Simulation summary

Task: estimate the HSE06 hybrid DFT result for a film, in (101) orientation, of Cu2Al5 (t ≈ 8 Å, outermost Cu atoms replaced with Pt).
Answer: theoretical energy gap 0.0 eV

Task: estimate the DFT-LDA result for the (110) surface plane of TiVAl2 (P4/mmm, no. 123) (film thickness 3.8 Å).
Answer: theoretical energy gap 0.0 eV

Task: estimate the HSE06+D3(BJ) result for Ag2RhBr6 (P-31m, no. 162).
Answer: theoretical energy gap 0.0 eV

In the lab, bulk MgSnN2 (alloy, Fm-3m) shows a band gap of 2.3 eV.
Task: estimate the DFT (PBEsol) result for the (100) surface plane of MgSnN2 (Pna2_1, no. 33) (film thickness 14.8 Å).
Answer: theoretical energy gap 0.3 eV

Task: estimate the HISS result for the (010) surface plane of Ge6SiC (Cm, no. 8) (film thickness 3.8 Å).
Answer: theoretical energy gap 1.2 eV

Q: What does HSE06 hybrid DFT give for the (001) surface plane of V2MoGe6 (C222, no. 21) (film thickness 6.6 Å)?
A: The theoretical energy gap is 0.0 eV.

Task: estimate the HSE06 hybrid DFT result for the (100) surface plane of YOs2Si2 (I4/mmm, no. 139) (film thickness 8.2 Å).
Answer: theoretical energy gap 0.0 eV

Q: What does DFT (PBEsol) give for the (11-20) surface plane of ZrAuIn (P6_3mc, no. 186) (film thickness 11.4 Å)?
A: The theoretical energy gap is 0.0 eV.

Task: estimate the DFT (PBEsol) result for Ni12ZnGe3 (Im-3m, no. 229).
Answer: theoretical energy gap 0.0 eV

Task: estimate the HSE06 hybrid DFT result for a film, in (010) orientation, of Tl4InI5 (t ≈ 10 Å, outermost In atoms replaced with Na).
Answer: theoretical energy gap 2.6 eV

Q: What does HSE06 hybrid DFT give for the (110) surface plane of BaCa (P4/nmm, no. 129) (film thickness 9.9 Å)?
A: The theoretical energy gap is 0.0 eV.

Task: estimate the HSE03 result for the (001) surface plane of CaBi2O4 (C2/m, no. 12) (film thickness 18.3 Å).
Answer: theoretical energy gap 2.9 eV

Q: What does HSE06 hybrid DFT give for MgPb3S2SeTe (I4mm)?
A: The theoretical energy gap is 1.2 eV.

Q: What does HSE06 hybrid DFT give for the (0001) surface of Hf3ZrIn3 (P63/m) (5.0 Å film)?
A: The theoretical energy gap is 0.0 eV.

Q: What does r2SCAN meta-GGA give for a film, in (010) orientation, of MoRuNi (thickness ≈ 8 Å, indices referred to the ordered cell, Co substituted for the outermost Ni)?
A: The theoretical energy gap is 0.0 eV.

Q: What does HSE06 hybrid DFT give for the (100) surface plane of AgIn5Sb (I4mm, no. 107) (film thickness 8.2 Å)?
A: The theoretical energy gap is 0.0 eV.

Task: estimate the HSE06 hybrid DFT result for In2BiSb (P4mm).
Answer: theoretical energy gap 0.0 eV

Q: What does r2SCAN+D3(BJ)-ATM give for the (001) surface plane of KLiO (Cmce, no. 64) (film thickness 9.6 Å)?
A: The theoretical energy gap is 2.5 eV.

Task: estimate the DFT-LDA result for MgZrZn2 (Fm-3m, no. 225).
Answer: theoretical energy gap 0.0 eV

Task: estimate the r2SCAN+rVV10 result for Ca3Ag3As2Sb (P-62m, no. 189).
Answer: theoretical energy gap 0.0 eV

Task: estimate the DFT-LDA result for the (110) surface plane of ZrCu2Ga (Fm-3m, no. 225) (film thickness 6.5 Å).
Answer: theoretical energy gap 0.0 eV

Q: What does WC give for Nb5WSn2 (P-4m2, no. 115)?
A: The theoretical energy gap is 0.0 eV.

Q: What does HSE06 hybrid DFT give for the (100) surface of TaNb6Mo2 (C2/m) (9.7 Å film)?
A: The theoretical energy gap is 0.0 eV.

Task: estimate the HISS result for the (110) surface plane of NaPbIrH6 (F-43m, no. 216) (film thickness 10.4 Å).
Answer: theoretical energy gap 3.3 eV

Q: What does DFT (PBEsol) give for the (100) surface plane of BaMg2AgSi (I4mm, no. 107) (film thickness 4.5 Å)?
A: The theoretical energy gap is 0.0 eV.

Task: estimate the HSE12s result for the (11-20) surface plane of LiSrZnF6 (P312, no. 149) (film thickness 7.7 Å).
Answer: theoretical energy gap 0.0 eV

Q: What does HSE06 hybrid DFT give for MgZnCdS2Se (Cc)?
A: The theoretical energy gap is 3.0 eV.

Experimentally, bulk AgAlO2 (β, cristobalite type) has a band gap of 2.95 eV.
Task: estimate the HSE06 hybrid DFT result for the (110) surface plane of AgAlO2 (I-42d, no. 122) (film thickness 5.2 Å).
Answer: theoretical energy gap 2.9 eV

In the lab, CeOs2 (P63/mmc) shows a band gap of 0 eV (C14 (MgZn2 type), a metal, no gap).
Q: What does r2SCAN meta-GGA give for C14 CeOs2?
A: The theoretical energy gap is 0.0 eV.

Task: estimate the r2SCAN meta-GGA result for a film, in (110) orientation, of Ir2ZnAl (t ≈ 13 Å, outermost Ir atoms replaced with Cu).
Answer: theoretical energy gap 0.0 eV

Task: estimate the HSE06 hybrid DFT result for the (11-20) surface plane of CaSn2Te3 (P-3m1, no. 164) (film thickness 11.1 Å).
Answer: theoretical energy gap 0.8 eV

When bulk MgZn2 (P63/mmc) is measured, the band gap is 0 eV (metallic, no gap).
Q: What does DFT-LDA give for the (001) surface plane of MgZn2 (C2/c, no. 15) (film thickness 12.1 Å)?
A: The theoretical energy gap is 0.0 eV.